monoclinic ordered NiSi0.75Ge0.25 in Pm by PET-MAD-S 1.6 (machine-learned potential) -> mean atomic volume 12.3 Å³/atom
rock salt rubidium bromide in Fm-3m, +3% biaxial strain in the (110) plane by DFT-LDA -> hole conductivity effective mass (directional harmonic mean) 1.204 mₑ, total energy per atom referenced to zero strain 6.073 meV per atom, average in-plane normal stress (+ tensile, − compressive) 0.817 GPa
Na2Mn2PAs in P4mm, no spin by r2SCAN meta-GGA -> calculated band gap 0.00 eV
trigonal InBAsSb in P3m1 by r2SCAN meta-GGA -> heat of formation 0.13 eV/atom
tetragonal barium carbide in I4/mmm by r2SCAN meta-GGA -> heat of formation -0.14 eV/atom; vs expt.: formation enthalpy -17.7 kcal/mol (298 K)
Ca3Fe2Ge4O14 in P321 by PBE+U -> largest on-site spin moment 4.170 μB
orthorhombic bismuth manganese cobalt oxide (BiMnCo2O6) in Cmcm by r2SCAN meta-GGA -> largest on-site spin moment 2.670 μB
trigonal gold gallium selenide (AuGaSe2) in P3m1 by MACE-MPA-0 (machine-learned potential) -> C44 6.46 GPa
cubic RbAu (rubidium auride) in Pm-3m by GGA-PBE -> density ρ 6.336 g/cm³, avg. NN distance rNN 3.636 Å, lattice parameter a 4.199 Å, average distance from the Rb site to its 8 nearest neighbors 3.636 Å; vs expt.: density 6.78 g/cm³ (CsCl type), a = 4.107 Å (diffraction)
LaTaO4 in Cmc21 by SevenNet-0 (machine-learned potential) -> mean atomic volume 14.1 Å³/atom; vs expt.: volume 13.63 Å³/atom (diffraction)
orthorhombic lithium strontium cobalt oxide (LiSr2Co3O6) in Fmmm by PBE+U -> total magnetic moment per atom 0.00 μB/atom
rhombohedral HfZrCSe in R3m, -1.2% biaxial strain in the (0001) plane by WC (remark: doubtful: the smearing may have much effect on the result) -> N(EF) 0.284 states/eV per atom
trigonal NbSiC2 in P3m1 by SevenNet-0 (machine-learned potential) -> K0 207 GPa
SnZr2MoS8 in P3m1 by PBE+D3(BJ) -> heat of formation -1.08 eV/atom
monoclinic TiMo7 intermetallic in P2/m, +3.6% shear strain between [100] and [010] by GGA-PBE -> avg. NN distance rNN 2.705 Å, minimum first-shell distance around Mo 2.701 Å, d_max from Mo to its first coordination shell 2.771 Å
rhombohedral lanthanum yttrium gallium oxide (LaYGa2O6) in R32 by GGA-PBEsol (remark: doubtful: it includes the strain energy of another functional's geometry) -> heat of formation -2.71 eV/atom